Computed values

- C5H4N2O2 [P21/m]: PET-OMAD-S+D3(BJ) (machine-learned potential) volume 9.4 Å³/atom [expt.: volume = 10.17 Å³/atom (293 K, diffraction)]
- La6GeTe3S2 [C2/m], -1.2% strain applied along the [010] axis: r²SCAN volume 30.6 Å³/atom
- WMo3SSe7 [Pm]: r2SCAN+D3(BJ) volume 20.2 Å³/atom
- Fe6In2SnPb3 [Imm2], at 9 gigapascals: HSE (remark: not the ground state) volume 18.5 Å³/atom